First-principles data

formula; space group; case; functional; result; experiment
GaInHgTe4; P2_12_12_1, no. 19; -; r2SCAN+rVV10; "density 6.40 g/cm³; energy above competing phases 9 meV/atom; cohesive energy 2.71 eV/atom"; -
ZnLi2SeS; P3m1, no. 156; -; DFT-r2SCAN; "density 3.54 g/cm³; energy above competing phases 28 meV/atom; cohesive energy 3.24 eV/atom"; -
SnZrO4; Cmmm, no. 65; -; DFT-HSE06; "lattice thermal conductivity along a at 300 K by the Boltzmann equation in HSE06 24.85 W/(m K); lattice thermal conductivity along b at 300 K by the Boltzmann equation in HSE06 26.20 W/(m K); lattice thermal conductivity along c at 300 K by the Boltzmann equation in HSE06 40.31 W/(m K); free path beyond which half of the heat is carried at 300 K by the Boltzmann equation in HSE06 63.6 nm; mean lattice thermal conductivity with one isotope of each element at 300 K by the Boltzmann equation in HSE06 31.34 W/(m K); share of the heat-carrying phonons' scattering that is by four-phonon collisions at 300 K by the Boltzmann equation in HSE06 3.4 %"; -
AuAgAs2Te2; Cc, no. 9; temperature: 600, bands: hse06, carriers: holes, doping: 19; perturbation theory (r2SCAN); electronic permittivity, as AMSET was given it 22.9; -
PdNi2Fe; P4/mmm, no. 123; -; DFT-PBEsol; "phonon-limited resistivity at 300 K along the best direction 2.56 μΩ cm; mean spin polarisation of a current that phonons alone scatter 91 %; size of the mean spin polarisation of a current that phonons alone scatter 91 %; largest spin polarisation along any direction of a current that phonons alone scatter 91 %"; -
FeYO3; R3c, no. 161; -; r2SCAN+U, with HSE06's ε∞; "largest coupling of a longitudinal thickness vibration 23.9 %; largest longitudinal piezoelectric voltage coefficient 86.1 mV m/N; largest harvesting figure e31,f²/ε 3.3 GPa; largest coupling of a shear thickness vibration 9.6 %"; -
PtLiTe2; P-3m1, no. 164; -; r2SCAN+rVV10; "density 8.60 g/cm³; energy above competing phases 161 meV/atom; cohesive energy 3.73 eV/atom; states at Fermi level 0.53 per eV per atom"; -
Ru3ZrSc2; Cmmm, no. 65; -; Meep, on r2SCAN; "wire-grid extinction ratio at 365 nm 51.7 dB; wire-grid transmittance at 365 nm 60 %"; -
FeLiKRbF6; F-43m, no. 216; -; DFT-r2SCAN; formation energy -2.97 eV per atom; -
CrLi2O3; Cmc2_1, no. 36; -; r2SCAN+U; formation energy -2.17 eV per atom; -
Ir8V3NbSc4Sb8; C2, no. 5; -; DFT-r2SCAN; bulk modulus 161 GPa; -
SnZnLi2S4; I-4, no. 82; -; r2SCAN+rVV10; "density 3.22 g/cm³; energy above competing phases -6 meV/atom; cohesive energy 3.64 eV/atom"; SnZnLi2S4 (phase not stated): density 3.173 g/cm³ (calculated from X-ray cell)
perovskite-type RbNbO3; Amm2; -; DFT-r2SCAN; "largest coupling of a longitudinal thickness vibration 59.8 %; largest longitudinal piezoelectric stress coefficient 3.94 C/m²; largest longitudinal piezoelectric voltage coefficient 260.9 mV m/N; hydrostatic piezoelectric coefficient 29.9 pC/N; least principal strain coefficient in a field along the polar axis -11.0 pC/N; largest coupling of a shear thickness vibration 96.3 %"; -
Zn5CuPd3; I4mm, no. 107; -; r2SCAN, from the optical spectrum; plasma energy of the free electrons 7.10 eV; -
rock salt MgS; Fm-3m, no. 225; temperature: 300, grain: 20; Boltzmann equation in PET-MAD, on a structure that the potential relaxed and DFT didn't; "mean lattice thermal conductivity at 300 K by the Boltzmann equation in a learned potential 18.01 W/(m K); lattice thermal conductivity in its best direction at 300 K by the Boltzmann equation in a learned potential 18.01 W/(m K); lattice thermal conductivity in its worst direction at 300 K by the Boltzmann equation in a learned potential 18.01 W/(m K); ratio of the best direction's lattice thermal conductivity to the worst's at 300 K by the Boltzmann equation in a learned potential 1.00; mean lattice thermal conductivity with one isotope of each element at 300 K by the Boltzmann equation in a learned potential 18.98 W/(m K); mean width of the phonons, as a share of their frequency, at 300 K by the Boltzmann equation in a learned potential 1.30 %"; -
VGaNa3O4; P3m1, no. 156; -; DFT-r2SCAN; "shear modulus 26 GPa; Young's modulus 70 GPa"; -
NbNi2Zn; P63/mmc; -; r2SCAN, with independent particles; "film's extinction coefficient k at 365 nm 3.41; film's refractive index n at 365 nm 2.69"; -
VB4; Pnnm; (101) surface; DFT-r2SCAN; surface energy 2.18 J/m²; -
BeTi2Hf3Sb3; P6_3/mcm, no. 193; no spin; r2SCAN+rVV10; bulk modulus 135 GPa; -
AlGa2As3 (01-13); P3m1, no. 156; -; DFT-r2SCAN; surface energy 0.87 J/m²; -
ThC2; I4/mmm, no. 139; -; DFT-r2SCAN; volume 15.4 Å³ per atom; ThC2 (C2/c): volume 14.69 Å³/atom (diffraction)
Hf2CN; R-3m; -; the Boltzmann equation for a metal (r2SCAN, scaled by Ziman's formula, with PBEsol's spin-orbit correction); phonon-limited resistivity at 77 K by Ziman's formula in r2SCAN, with any correction for spin-orbit coupling 1.11 μΩ cm; -
La2BaSe2F4; I4/mmm, no. 139; -; DFT-r2SCAN; formation energy -3.61 eV per atom; -
Al2MgS4; Imma, no. 74; -; DFT-r2SCAN; "mean linear thermal expansion at 300 K in the full quasi-harmonic approximation by r2SCAN 6.5 10⁻⁶/K; share of the positive part of the expansion at 300 K that modes with a negative Grüneisen parameter cancel, by r2SCAN 12 %"; -